Q: What does r²SCAN+D3(BJ) give for S6 Se2 Zr1 in C2/m, #12?
A: The lowest optical phonon at the zone centre (negative if imaginary) is -108.6 cm⁻¹.

Q: What does DFT-r2SCAN give for C2 Si1 Ti2 V1 in P-6m2, #187?
A: The density of states within about 0.4 eV of the Fermi level is 0.399 states/eV per atom.

Task: estimate the optB88-vdW result for NbSe2 in P63/mmc.
Answer: volume 23 Å³/atom
Measurements on NbSe2 (P-6m2) find a volume of 21.56 Å³/atom (diffraction).

Q: What does SevenNet-0 (machine-learned potential) give for cubic BaSnO3 in Pm-3m?
A: The volume is 15 Å³/atom.
Measurements on BaSnO3 (Pm-3m) find a volume of 13.87 Å³/atom (diffraction).

Q: What does DFT-HSE06 give for Cd1 Hg1 S3 Se1 Zn2 in Amm2, #38 ((100) in-plane biaxial strain of +0.75%)?
A: The lattice constant a is 3.994 Å, the lattice constant b is 8.144 Å, the lattice constant c is 11.65 Å, the density is 5.423 g/cm³, the mean distance to the nearest neighbour is 2.437 Å and the shortest distance from Hg to its first shell of neighbours is 2.575 Å.

Q: What does PET-OMAD-S (machine-learned potential) give for HfTi2O in Cmmm?
A: The volume is 14 Å³/atom.

Task: estimate the MACE-MPA-0 (machine-learned potential) result for Ta2CrMn2Fe in C2/m.
Answer: lowest optical phonon at the zone centre (negative if imaginary) 105.5 cm⁻¹

Q: What does HSE12s give for CoNiZnGa in I-4m2?
A: The calculated band gap is 0.0 eV.